Measurements on unstrained Cu2PbGeS4 (P31) find a smallest direct gap of 1.78 eV (powder, diffuse reflectance). With WC, we obtain for Cu2PbGeS4 (space group I-4) ((001) biaxial strain, ε = -2.4%) a computed lowest direct bandgap of 1.048 eV.
Calculations on SnWO5 (space group Pmm2) with DFT-PBE yield a computed lowest direct bandgap of 1.540 eV.